Formula & Symmetry & Case & measured & Functional & Remark & Highest zone-center phonon frequency [cm⁻¹] \\
\hline
VPd6In & P4/mmm & - & - & rVV10 & without LO-TO splitting & 216 \\
C$_6$H$_4$Br$_2$O$_2$Se & #7 & pressure: 2 GPa & - & CHGNet 0.3.0+D3(BJ) (machine-learned potential) & without LO-TO splitting & 3038 \\
MgLa$_2$NbO$_6$ & #148 & - & - & PET-OMat-S (machine-learned potential) & without LO-TO splitting & 690 \\
C$_5$H$_5$NS$_3$ & #2 & - & - & r2SCAN+D3(BJ) & without LO-TO splitting & 3182 \\
Pb2Te3 & C2/c & - & - & GFN1-xTB (tight binding) & doubtful: it relaxed to a cell whose proportions differ from the given one's by over 8%; without LO-TO splitting & 196 \\
VZr5C6 & C2/m & - & - & PET-MAD-S 1.6 (machine-learned potential) & without LO-TO splitting & 680 \\
FeMn$_2$Ni & #10 & - & - & SevenNet-l3i5 (machine-learned potential) & without LO-TO splitting & 333 \\
NiPt$_2$PdSi$_4$ & #6 & - & - & PET-OMat-S (machine-learned potential) & without LO-TO splitting & 412 \\
CaLaAg$_2$Pb$_2$ & #164 & - & - & MACE-MPA-0 (machine-learned potential) & without LO-TO splitting & 148 \\
CO$_2$ & #136 & pressure: 2 GPa & CO2 (alpha-CO2 (cubic), Pa-3): highest zone-centre phonon 2344 cm⁻¹ (film, 65 K, infrared transmission spectroscopy) & HSE06+D3 & without LO-TO splitting & 2436 \\
FePt$_6$In & #123 & - & - & PET-OMat-S (machine-learned potential) & without LO-TO splitting & 194 \\
RhBi$_2$ & #12 & - & - & SevenNet-l3i5 (machine-learned potential) & without LO-TO splitting & 162 \\
Zr$_3$Cr$_2$C$_2$N$_3$ & #160 & - & - & MACE-MPA-0 (machine-learned potential) & without LO-TO splitting & 588 \\
Ba$_4$Au$_2$BiP & #47 & - & - & PBEsol & without LO-TO splitting & 152 \\
Fr$_4$AgBr$_3$ & #65 & - & - & PET-MAD-S 1.6+D3(BJ) (machine-learned potential) & doubtful: it relaxed to a cell whose proportions differ from the given one's by over 8%; without LO-TO splitting & 73 \\
YNbGe & #139 & - & - & PET-MAD-S 1.6 (machine-learned potential) & without LO-TO splitting & 214 \\
C$_{13}$H$_{11}$Br$_2$N$_2$Sb & #8 & pressure: 8 GPa & - & r2SCAN & without LO-TO splitting & 3248 \\
Pt7In & Fm-3m & - & - & HISS & without LO-TO splitting & 208 \\
Pb3CdSe4 & P4/mmm & - & - & MACE-MPA-0 (machine-learned potential) & without LO-TO splitting & 166 \\
Cs2LiNF6 & Fm-3m & at 9 GPa & - & PET-OMat-S (machine-learned potential) & without LO-TO splitting & 453 \\
V$_5$Pt & #12 & - & - & r2SCAN & without LO-TO splitting & 347 \\
NaReO$_4$ & #141 & - & - & MACE-MPA-0 (machine-learned potential) & without LO-TO splitting & 971 \\
CaIn$_2$Bi & #123 & - & - & PBEsol & without LO-TO splitting & 174 \\
Zr$_3$Pd & #223 & - & - & PBEsol & without LO-TO splitting & 239 \\
HfAu$_4$Zn & #12 & - & - & r2SCAN & without LO-TO splitting & 165 \\
Ta2W2Ru & I4/mmm & - & - & HSE06 & without LO-TO splitting & 220 \\
Ta4Co & Ibam & - & - & EAM (force field) & doubtful: it relaxed to a cell whose proportions differ from the given one's by over 8%; without LO-TO splitting & 312 \\
Co$_2$WAl$_2$ & #139 & - & - & PET-OMat-S (machine-learned potential) & without LO-TO splitting & 499 \\
Sr$_2$AuGa & #38 & - & - & HSE06 & without LO-TO splitting & 159 \\
Cd$_2$Hg$_4$S$_3$Se$_3$ & #156 & - & - & r2SCAN & without LO-TO splitting & 275 \\
MoAu$_2$ & #63 & - & - & PET-OMat-S (machine-learned potential) & without LO-TO splitting & 212 \\
Au$_4$Zn$_4$Ge & #139 & - & - & PBEsol & without LO-TO splitting & 152 \\